DFT results

| Compound | Space group | Case | Functional | Remark | Result | experiment |
|---|---|---|---|---|---|---|
| NiCaF₆ | R3̄ | - | DFT (PBEsol) | - | median energy of optical excitations 4.865 eV | - |
| Y₃Ag₄SbO₄S₄ | I4mm | using the Ag₄Bi₃SbO₄S₄ cell parameters | DFT (PBEsol) | - | computed energy gap 1.38 eV | - |
| TaMn2Ga | P4/mmm | - | DFT (LDA) | - | lowest zone-centre optic mode frequency (negative when imaginary) 148.7 cm^-1 | - |
| AuSr₂P | R3m | - | DFT (r2SCAN) | - | formation enthalpy -1.01 eV per atom | - |
| Ge₃Sn₆C | R3m | - | PET-OMAD-S (machine-learned potential) | - | formation enthalpy 0.34 eV per atom | - |
| ordered NbGa₀.₅Al₁.₅ | R3̄m | - | DFT (PBEsol) | - | arithmetic mean of the Voigt and Reuss shear moduli 91.11 GPa; Hill-averaged Young's modulus 227.0 GPa; elastic modulus C11 263.9 GPa; elastic modulus C12 88.83 GPa; elastic modulus C13 86.26 GPa; elastic modulus C33 289.5 GPa | - |
| PNO₂F₆ | C2/m | -2% (001) biaxial strain | B1WC | - | computed E_g (direct) 5.476 eV | - |
| Al₂Zr₅B₃ | R3̄m | using the Zr₅Al₂C₃ cell parameters | r2SCAN+D3(BJ)-ATM | - | density of states N(E) averaged over approximately E_F ± 0.2 eV 0.711 states/eV per atom | - |
| ReOF₄ | C2/c | - | hybrid DFT (HSE06) | doubtful: it includes the strain energy of another functional's geometry | formation enthalpy -2.12 eV per atom | - |
| L12-ordered CuAu₃ | - | -2% (110) biaxial strain | DFT (PBEsol) | - | cell volume per atom 15.8 Å3/atom | unstrained CuAu3 (Pm-3m): volume = 15.76 Å³/atom (diffraction) |
| RhMo₃ | Pm3̄n | - | RPA@r2SCAN | - | formation enthalpy 0.00 eV per atom | - |
| Al₄Ga₃NiCa₂ | P4̄m2 | - | hybrid DFT (HSE06) | - | density of states N(E) averaged over approximately E_F ± 0.2 eV 0.276 states/eV per atom | - |
| FeCoMn | Pnma | - | DFT (PBEsol) | without LO-TO splitting | highest optical phonon frequency at Γ 337 cm^-1 | - |
| C₆ClI₂N₃O₆ | C2 | - | SevenNet-0+D3(BJ) (machine-learned potential) | - | lowest zone-centre optic mode frequency (negative when imaginary) 16.44 cm^-1 | - |
| Ga₃Ra₂BaSi₃H₃ | R3 | - | rMS-RPBEl | - | cell volume per atom 22.0 Å3/atom | - |
| AlFe₂Ge | I4/mmm | - | DFT (PBEsol) | - | density of states N(E) averaged over approximately E_F ± 0.4 eV 0.871 states/eV per atom; spin polarisation near the Fermi level -12.02 %; maximum spin magnetic moment on a single atom 0.275 μB; relative energy vs. the P4/mmm ordering with 67% heteroatomic pairs -12.51 meV atom⁻¹ | - |
| Sc3AlIn2F14 | Imm2 | - | DFT (r2SCAN) | - | cell volume per atom 13.6 Å3/atom | - |
| Ag₂W₂NbAl₃ | Pmm2 | at 3 GPa | hybrid DFT (HSE06) | - | density of states N(E) averaged over approximately E_F ± 0.2 eV 0.320 states/eV per atom | - |
| AgRu | Pm3̄m | - | hybrid DFT (HSE06) | - | computed energy gap 0.00 eV | - |
| Al₂In₃PSb₄ | C2 | +1.5% (001) biaxial strain | hybrid DFT (HSE06) | - | largest Sb–ligand distance in the first coordination shell 2.853 Å; out-of-plane strain normal to (001) -1.185 % | - |
| Pd7PbP2 | I4/mmm | +1.2% biaxial strain in the (001) plane | rSCAN | doubtful | density of states N(E) averaged over approximately E_F ± 0.2 eV 0.432 states/eV per atom | - |
| Fe₂NbTi₃ | P4/mmm | - | DFT (LDA) | - | density of states N(E) averaged over approximately E_F ± 0.2 eV 0.676 states/eV per atom | - |
| In₆AgZnAu₄Y₄La₂ | Imm2 | - | DFT (PBEsol) | - | formation enthalpy -0.70 eV per atom | - |
| HfCaN₂O₈ | P3̄ | - | DFT (PBEsol) | - | elastic modulus C33 111.3 GPa; elastic modulus C44 39.55 GPa; Hill-averaged Poisson ratio 0.258; polycrystalline P-wave velocity 4.809 km/s; aggregate shear-wave velocity V_S 2.747 km/s; θ_D from elastic constants 411.7 K | - |